Q: What does DFT (r2SCAN) give for potassium sodium mercury fluoride (KNaHgF<sub>6</sub>) (P312) (remark: without LO-TO splitting)?
A: The highest phonon wavenumber at q = 0 (without LO–TO splitting) is 454 cm-1.

Q: What does rev-vdW-DF2 give for SbB<sub>3</sub>P<sub>2</sub>As<sub>2</sub> (P3m1) (fixed AlB<sub>3</sub>P<sub>2</sub>As<sub>2</sub> cell)?
A: The density of states within about 0.2 eV of the Fermi energy is 0.343 states/eV per atom.

Q: What does DFT-LDA give for intermetallic Sc<sub>3</sub>CoIn<sub>2</sub> (P4/mmm) (-1.2% (110) biaxial strain)?
A: The largest on-site spin moment is 0.002 μ_B.

Task: estimate the hybrid DFT (HSE06) result for lithium strontium copper fluoride (LiSrCuF<sub>6</sub>) (P312) (+0.75% strain applied along the [1-100] axis).
Answer: largest on-site spin moment 1.313 μ_B, strain energy per atom 0.140 meV atom⁻¹ and applied uniaxial stress (σ > 0 for tension) 0.444 GPa

Q: What does HISS give for Hf<sub>2</sub>Ti<sub>2</sub>CN<sub>3</sub> (P3m1)?
A: The average volume per atom is 10.6 Å^3/atom.

Q: What does DFT-LDA give for ZnCuSnSiAs<sub>4</sub> (I-4)?
A: The average volume per atom is 21.9 Å^3/atom.

Task: estimate the DFT (PBEsol) result for cubic perovskite BaZrO<sub>3</sub> (-1% strain applied along the [001] axis).
Answer: strain energy per atom 1.469 meV atom⁻¹ and applied uniaxial stress (σ > 0 for tension) -3.076 GPa

Task: estimate the B1WC result for ordered In<sub>0.25</sub>Al<sub>0.75</sub>P (P3m1).
Answer: average volume per atom 21.4 Å^3/atom

Task: estimate the DFT-LDA result for scandium gallium nitride (Sc<sub>3</sub>GaN) (Pm-3m).
Answer: theoretical band-gap energy 0.00 eV

Q: What does DFT (r2SCAN) give for wolframite-type ScNbO4 (P2/c) (+1% uniaxial strain along [001])?
A: The maximum first-shell bond length around oxygen is 2.190 angstrom and the average transverse strain is -0.300 %.

Task: estimate the hybrid DFT (HSE06) result for Rb2VCl3F (Immm) (+0.8% uniaxial strain along [001]) (remark: not the ground state).
Answer: average volume per atom 25.9 Å^3/atom

Q: What does SevenNet-0+D3(BJ) (machine-learned potential) give for LuScGe<sub>2</sub>O<sub>7</sub> (C2)?
A: The lowest optical-branch frequency at the BZ center (negative for an imaginary mode) is 70.61 cm-1.

Task: estimate the DFT (r2SCAN) result for Zn<sub>4</sub>SeS<sub>2</sub>Te (Cm) (+3.6% strain applied along the [100] axis).
Answer: strain energy per atom 7.265 meV atom⁻¹ and applied uniaxial stress (σ > 0 for tension) 2.901 GPa

Q: What does PBEsol on HSE06 bands with spin–orbit coupling give for Ga2AlAs3 (I-4m2)?
A: The μ<sub>n</sub> (directional avg., T = 300 K) is 4931 cm²/Vs, the μ<sub>e</sub>,ab (300 K) is 5043 cm²/Vs, the μ<sub>n</sub> (∥ c, T = 300 K) is 4707 cm²/Vs, the μ<sub>h</sub> (300 K, directional average) is 310.6 cm²/Vs, the μ<sub>h</sub>,ab (300 K) is 310.9 cm²/Vs and the 300 K hole mobility along the crystallographic c axis is 310.1 cm²/Vs.

Task: estimate the PET-OMat-S (machine-learned potential) result for wurtzite CdSe (P6<sub>3</sub>mc).
Answer: average volume per atom 29.9 Å^3/atom
In experiments on CdSe (P63mc), the volume is 28.05 Å³/atom (diffraction).

Q: What does hybrid DFT (HSE06) give for Co<sub>4</sub>P<sub>4</sub>SeS<sub>3</sub> (R3)?
A: The theoretical band-gap energy is 1.96 eV.

Task: estimate the hybrid DFT (HSE06) result for AuAg2 (C2/m) (-1.5% biaxial strain in the (001) plane).
Answer: density of states within about 0.2 eV of the Fermi energy 0.220 states/eV per atom, strain energy per atom 4.109 meV atom⁻¹ and mean in-plane normal stress in the tension-positive convention -2.523 GPa

Task: estimate the DFT-LDA result for GaAl<sub>3</sub>BP<sub>5</sub> (R3m).
Answer: theoretical band-gap energy 0.94 eV

Q: What does hybrid DFT (HSE06) give for yttrium gallium selenide (Y<sub>2</sub>Ga<sub>2</sub>Se) (C2/m)?
A: The average volume per atom is 22.3 Å^3/atom.

Q: What does DFT (r2SCAN) give for Zn<sub>2</sub>CdTeO<sub>6</sub> (R3)?
A: The static dielectric constant κ is 14.9.

Q: What does DFT (r2SCAN) give for intermetallic RuRh<sub>2</sub> (Immm)?
A: The λ<sub>ep</sub> is 0.420 and the electron mean free path at 300 K is 7.957 nm.

Task: estimate the DFT (r2SCAN) result for sodium lead mercury chloride (Na<sub>2</sub>PbHgCl<sub>6</sub>) (R3) (+1.5% strain applied along the [1-100] axis).
Answer: theoretical band-gap energy 2.68 eV

Q: What does DFT (r2SCAN) give for Nb4Co5Ir3 (P2/m) (remark: doubtful)?
A: The maximum zone-centre phonon frequency ω<sub>max</sub> of the modelled cell is 345.4 cm-1.

Q: What does MACE-MPA-0+D3(BJ) (machine-learned potential) give for CdAlPS (R3m)?
A: The bulk modulus is 79 GPa.

Task: estimate the DFT-LDA result for ordered Sr<sub>0.25</sub>Ca<sub>0.75</sub>S (R-3m).
Answer: theoretical minimum direct energy gap 2.799 eV

Task: estimate the PBEsol+DMFT result for CaCuO2 (P4/mmm) (-0.8% biaxial strain in the (110) plane).
Answer: theoretical band-gap energy 0.00 eV
Experiment gives unstrained CaCuO2 (P4/mmm) a band gap of 1.5 eV.

Task: estimate the DFT (r2SCAN) result for Cs<sub>2</sub>HfCl<sub>4</sub>Br<sub>2</sub> (C2/m).
Answer: minimum first-shell distance around Br 2.626 angstrom and maximum first-shell bond length around bromine 2.626 angstrom

Task: estimate the DFT (PBEsol) result for gallium scandium aluminum nitride (Ga<sub>2</sub>Sc<sub>2</sub>AlN<sub>5</sub>) (R3m) (at 9 GPa).
Answer: lowest optical-branch frequency at the BZ center (negative for an imaginary mode) 111.6 cm-1, average high-frequency dielectric constant 8.959 and direction-averaged n(0) 2.993

Q: What does hybrid DFT (HSE06) give for hafnium vanadium boride (HfV<sub>2</sub>B<sub>6</sub>) (P6/mmm) (remark: without LO-TO splitting)?
A: The highest phonon wavenumber at q = 0 (without LO–TO splitting) is 1011 cm-1.

Task: estimate the rev-vdW-DF2 result for rubidium cesium platinum fluoride (RbCsPtF<sub>6</sub>) (P312).
Answer: theoretical minimum direct energy gap 2.721 eV

Task: estimate the MS-PBEl result for BaMg3 (Pmmm).
Answer: average volume per atom 31.7 Å^3/atom

Task: estimate the DFT (r2SCAN) result for hafnium niobium oxide (HfNb<sub>2</sub>O<sub>7</sub>) (Pa-3).
Answer: average volume per atom 19.4 Å^3/atom